crystal & symmetry & theory & remark & volume [Å³ per atom] & expt. \\
\hline
Pd₃V₂ & Cmcm, No. 63 & DFT (PBEsol) & - & 13.8 & - \\
Ba2CdB2O6 & C2/m & r²SCAN+D3(BJ)+SOC & - & 13.5 & - \\
Al5P2As2Sb & Cm & PET-OMAD-S (machine-learned potential) & - & 22.9 & - \\
Bi₃Y₄PS₄ & I4̄2m, No. 121 & DFT (PBEsol) & - & 23.1 & - \\
GaV₂Ta₂Ge & C2/m, No. 12 & DFT (PBEsol) & - & 14.8 & - \\
Sc2Mo2B3 & P-1 & HSE06 hybrid DFT & - & 14.0 & - \\
Tl₂BeSiTe₄ & I4̄2m, No. 121 & HSE06 hybrid DFT & - & 30.1 & - \\
wurtzite HgTe & P6₃mc, No. 186 & PET-OMAD-S (machine-learned potential) & - & 34.6 & HgTe (F-43m): volume = 33.50 Å³/atom (diffraction) \\
Sr2CuSi2O7 & P-421m & r²SCAN0 & - & 13.7 & - \\
Cs₂S & Pnma, No. 62 & HSE06 hybrid DFT & - & 41.3 & volume = 39.93 Å³/atom (diffraction) \\
In2AlGa3P6 & Cm & r2SCAN meta-GGA & - & 22.2 & - \\
Ga₂Cu₃Y₂ & C2/m, No. 12 & r²SCAN+SOC & - & 17.8 & - \\
AgNiPd3Sn & R3m & r2SCAN meta-GGA & - & 16.2 & - \\
Ir₃CoTi₄ & Cmmm, No. 65 & DFT (PBEsol) & - & 14.2 & - \\
Ti4Hf2Ir4Co2AlGa3 & Fmm2 & HSE06 hybrid DFT & doubtful: it relaxed to a cell whose proportions differ from the given one's by over 8% & 14.7 & - \\
Ru₁₆IrCo & C2/m, No. 12 & r2SCAN meta-GGA & - & 13.5 & - \\